How well do first-principles methods describe Ce3Pd5Si (Imma)?

### Volume
| source | value | notes |
|---|---|---|
| r2SCAN | 20.32 Å³/atom | calculated |
| experiment | 20.23 Å³/atom | diffraction |